compound & symmetry & method & formation energy [eV/atom] & experiment \\
\hline
CaCdSn$_{2}$O$_{6}$ & Imm2 & HSE06 & -1.84 & - \\
CaFe$_{2}$Si$_{2}$ & I4/mmm & PBEsol & -0.50 & - \\
LaIn$_{3}$Te$_{4}$ & Pm-3m & r2SCAN+rVV10 & -0.77 & - \\
Rb$_{3}$Nb$_{3}$O$_{6}$(BO$_{3}$)$_{2}$ & P31m & PBEsol & -2.57 & - \\
CsRbNaPO$_{4}$ & P2$_{1}$/m & r2SCAN & -2.38 & - \\
Cd(SCN)$_{2}$ & C2/m & r2SCAN & 0.06 & Cd(SCN)2 (phase not stated): formation enthalpy 12.43 kcal/mol, or 0.077 eV/atom (298 K) \\
SnCO3 & R3m & r2SCAN & -1.33 & - \\
Zr3Bi & Pm-3n & r2SCAN+rVV10 & -0.29 & - \\
CsRbS & P4/nmm & PBEsol & -1.02 & - \\
CsNbOS$_{2}$ & P4mm & PBE & -1.50 & - \\
LiBiO2 & Pmn21 & r2SCAN & -1.55 & - \\
Sr$_{2}$NbO$_{3}$N & Imm2 & r2SCAN+rVV10 & -2.72 & - \\
RuTe2 & Pa-3 & r2SCAN+rVV10 & -0.41 & formation enthalpy -121.1 kJ/mol, or -0.4184 eV/atom (powder, 298.15 K, Knudsen effusion mass spectrometry at 860-1030 K) \\
Ba2CdWO6 & R-3 & HSE06 & -2.42 & - \\
KAlAs2 & P42/mnm & r2SCAN+rVV10 & -0.59 & - \\
Pb$_{3}$SnSe$_{3}$Br$_{2}$ & P3m1 & r2SCAN+rVV10 & -0.71 & - \\